α-Cs3Sb2Cl9 (P321): theory against experiment

Band gap. Measurements give 2.96 eV (powder, diffuse reflectance). Calculations give 3.79 eV with r2SCAN0, 3.73 eV with PBE0, 2.40 eV with AM05, 3.53 eV with PBE0@PBE, 2.54 eV with DFT-r2SCAN, 2.28 eV with optB86b-vdW, 2.48 eV with MS2, 2.02 eV with DFT (LDA), 2.40 eV with revPBE+D3, 2.27 eV with r2SCAN, corrected for spin-orbit coupling, 2.78 eV with HSE06, corrected for spin-orbit coupling, 3.05 eV with DFT-HSE06, 2.86 eV with PBEsol with ACBN0's U's, on the r2SCAN+rVV10 structure and 2.18 eV with r2SCAN+rVV10, corrected for spin-orbit coupling.

Lattice constant c. Measurements give 9.345 Å (diffraction). Calculations give 9.309 Å with SCAN, 9.344 Å with LAK, 9.692 Å with BLYP, 9.784 Å with revPBE, 9.834 Å with RPBE, 9.362 Å with DFT-r2SCAN, 9.384 Å with AM05, 9.489 Å with DFT-PBE and 9.221 Å with DFT-PBEsol.

Lattice constant a. Experiment gives 7.633 Å (diffraction). Calculations give 7.586 Å with LAK, 7.823 Å with DFT-PBE, 7.664 Å with DFT-r2SCAN, 8.199 Å with RPBE, 8.19 Å with BLYP, 7.596 Å with SCAN, 7.525 Å with DFT-PBEsol, 7.892 Å with AM05 and 8.187 Å with revPBE.

Volume. In the lab it is 33.68 Å³/atom (diffraction). Calculations give 35.51 Å³/atom with PBE0, 32.29 Å³/atom with rVV10, 36.24 Å³/atom with DFT-PBE, 29.65 Å³/atom with DFT (LDA), 35.43 Å³/atom with DFT-HSE06, 32.1 Å³/atom with r2SCAN+rVV10, 33.22 Å³/atom with SCAN, 31.87 Å³/atom with vdW-DF3-opt2, 32.46 Å³/atom with optB88-vdW, 32 Å³/atom with HSE06+D3, 36.15 Å³/atom with AM05, 32.5 Å³/atom with DFT-PBEsol, 33.85 Å³/atom with DFT-r2SCAN and 32.99 Å³/atom with HSEsol.